Task: estimate the r²SCAN shifted to the HSE06 gap result for β-lithium iodate.
Answer: long-wavelength limit of the optical refractive index n∞ 1.85, electronic dielectric constant 3.42, real part of the complex refractive index at 589 nm 1.89, long-wavelength birefringence 0.070, Δn(589 nm) 0.075 and Abbe number 30
In the lab, LiIO3 (P63) shows an electronic permittivity of 3.61 (in the basal plane, measured optical dielectric tensor). In the lab, LiIO3 (hexagonal, P63) shows a refractive index of 1.883 (at 633 nm). In the lab, LiIO3 (α, P63) shows a size of the birefringence of 0.1406 (single crystal, at 1060 nm).

Task: estimate the r²SCAN+rVV10 shifted to the HSE06 gap result for C4H10CaN8O6 (space group P-1).
Answer: long-wavelength limit of the optical refractive index n∞ 1.77, electronic dielectric constant 3.12, real part of the complex refractive index at 589 nm 1.84, long-wavelength birefringence 0.515, Δn(589 nm) 0.661 and direct absorption onset at α = 1 μm⁻¹ 2.93 eV

Task: estimate the r²SCAN shifted to the HSE06 gap result for CsSc(SO4)2 (space group P-3m1, No. 164).
Answer: long-wavelength limit of the optical refractive index n∞ 1.57, electronic dielectric constant 2.45, real part of the complex refractive index at 589 nm 1.58, long-wavelength birefringence 0.003, Δn(589 nm) 0.002 and Abbe number 58
In experiments on CsSc(SO4)2 (trigonal, anhydrous alum type, P321), the refractive index is 1.563 (single crystal, at 589 nm, along c).

Task: estimate the r²SCAN+rVV10 shifted to the HSE06 gap result for LiAl(IO3)4 (space group P-1).
Answer: long-wavelength limit of the optical refractive index n∞ 2.02, electronic dielectric constant 4.09, real part of the complex refractive index at 589 nm 2.08, long-wavelength birefringence 0.185, Δn(589 nm) 0.206 and Abbe number 27